DFT results

Task: estimate the PBE result for SnPbZr2O6 in No. 123.
Answer: volume per atom 15 Å3/atom

Q: What does PBE give for diamond cubic Si in Fd-3m?
A: The volume per atom is 20 Å3/atom.
When it is measured, the volume is 20.02 Å³/atom (300 K, diffraction).

Task: estimate the SevenNet-0 (machine-learned potential) result for ZnZr2 in No. 139.
Answer: volume per atom 21 Å3/atom

Q: What does PBEsol give for V6GaSn in No. 200 (spins antiparallel between neighbouring (111) planes)?
A: The volume per atom is 14 Å3/atom.

Task: estimate the revTPSS result for Y2CdSe4 in No. 156 (at 1 gigapascals).
Answer: volume per atom 33 Å3/atom

Task: estimate the r2SCAN result for HfW2CN2 in No. 156 (at 2 gigapascals).
Answer: volume per atom 13 Å3/atom

Q: What does rev-vdW-DF2 give for BN in No. 42 (at 1 gigapascals)?
A: The volume per atom is 9 Å3/atom.
When BN (F-43m) at ambient pressure is measured, the volume is 5.91 Å³/atom (diffraction).

Task: estimate the r2SCAN result for AuIn in Fm-3m.
Answer: volume per atom 23 Å3/atom

Q: What does LDA give for C11b WSi2?
A: The volume per atom is 13 Å3/atom.
When it is measured, the volume is 13.48 Å³/atom (diffraction).

Q: What does LDA give for IrCu in No. 65?
A: The volume per atom is 13 Å3/atom.

Task: estimate the PBE result for MnZn2Te3 in No. 44 (remark: not the ground state).
Answer: volume per atom 30 Å3/atom

Task: estimate the PET-OMAD-S (machine-learned potential) result for TaNb2WSi4 in No. 160 (remark: doubtful: it relaxed to a cell whose proportions differ from the given one's by over 8%).
Answer: volume per atom 16 Å3/atom

Task: estimate the PBE result for NbWRh3Co3 in No. 115.
Answer: volume per atom 13 Å3/atom

Q: What does PET-OMAD-S (machine-learned potential) give for SnSi3CGe3 in Pmm2?
A: The volume per atom is 19 Å3/atom.

Task: estimate the PET-MAD-S 1.6 (machine-learned potential) result for ordered Mg0.5Cd0.5C6 in No. 191 (at 5 gigapascals).
Answer: volume per atom 11 Å3/atom

Q: What does PBE+D3(BJ) give for TiSnSe4 in No. 10?
A: The volume per atom is 23 Å3/atom.

Task: estimate the PBEsol result for PbCl2 in Fm-3m (-1.5% uniaxial strain along [110]).
Answer: volume per atom 28 Å3/atom
In the lab, unstrained PbCl2 (Pnma) shows a volume of 25.91 Å³/atom (diffraction).

Task: estimate the rev-vdW-DF2 result for Al2B2N3As in No. 187.
Answer: volume per atom 16 Å3/atom

Task: estimate the PBE result for CuGa in P4/mmm.
Answer: volume per atom 14 Å3/atom

Q: What does rev-vdW-DF2 give for AuCl in No. 138?
A: The volume per atom is 25 Å3/atom.

Q: What does LDA give for In2Al5 in No. 12 (biaxially strained by +1% in the (100) plane)?
A: The volume per atom is 19 Å3/atom.

Task: estimate the MACE-MPA-0 (machine-learned potential) result for Sr2TiOsS6 in No. 87.
Answer: volume per atom 21 Å3/atom

Q: What does PET-OMAD-S (machine-learned potential) give for Ga3AsSb2 in No. 44 (uniaxial strain ε = +0.5% along [010])?
A: The volume per atom is 27 Å3/atom.

Q: What does PET-OMat-S (machine-learned potential) give for Fe3Co3PtNi5 in Pm (+1.2% uniaxial strain along [001])?
A: The volume per atom is 12 Å3/atom.